{"formula": "simple cubic Bi", "sg": "Pm-3m", "xc": "rSCAN", "electronic DOS g(E_F) [states/eV per atom]": 0.539, "Hill shear modulus [GPa]": 20.84, "isotropic Young's modulus in the Voigt–Reuss–Hill (VRH) scheme [GPa]": 54.79, "elastic tensor component C11 [GPa]": 127.8, "elastic tensor component C12 [GPa]": 9.98, "elastic tensor component C44 [GPa]": 8.55, "measured": "Bi (R-3m): shear modulus 12 GPa (static), Young's modulus 31.9 GPa (293 K)"}
{"formula": "V4In2BO", "sg": "P-3m1", "xc": "DFT-PBEsol", "electronic DOS g(E_F) [states/eV per atom]": 0.722}
{"formula": "body-centered cubic Ni", "xc": "DFT (LDA)", "electronic DOS g(E_F) [states/eV per atom]": 1.770, "avg. Fermi velocity v_F [10⁵ m/s]": 2.795, "spin polarisation in the vicinity of the Fermi level [%]": -18.79, "largest local spin magnetic moment μ_spin [μB]": 0.353, "measured": "Ni (Fm-3m): ordered moment 0.6 μB (for Ni, reduced to saturation at 0 K)"}
{"formula": "TaN", "sg": "P6_3mc", "xc": "r2SCAN+rVV10", "electronic DOS g(E_F) [states/eV per atom]": 0.188, "avg. Fermi velocity v_F [10⁵ m/s]": 2.441, "E − E(P-62m) [meV/atom]": 461.5}
{"formula": "NbSn2S3Se3", "sg": "P3m1", "case": "-4.5% biaxial strain in the (0001) plane", "xc": "DFT (LDA)", "electronic DOS g(E_F) [states/eV per atom]": 0.265}
{"formula": "VSeTe", "sg": "P-3m1", "xc": "TPSS", "electronic DOS g(E_F) [states/eV per atom]": 0.163, "spin polarisation in the vicinity of the Fermi level [%]": -56.00, "largest local spin magnetic moment μ_spin [μB]": 0.889}
{"formula": "C15 TiCo2", "case": "ε = +3% along [001], all other strain components zero", "xc": "DFT-PBEsol", "electronic DOS g(E_F) [states/eV per atom]": 1.518, "energy difference ΔE with respect to the unstrained lattice [meV/atom]": 9.968, "uniaxial tensile stress (negative in compression) [GPa]": 9.907}
{"formula": "BaSnO2S", "sg": "P4/mmm", "case": "at 2.5 gigapascals", "xc": "DFT-PBEsol", "electronic DOS g(E_F) [states/eV per atom]": 0.110}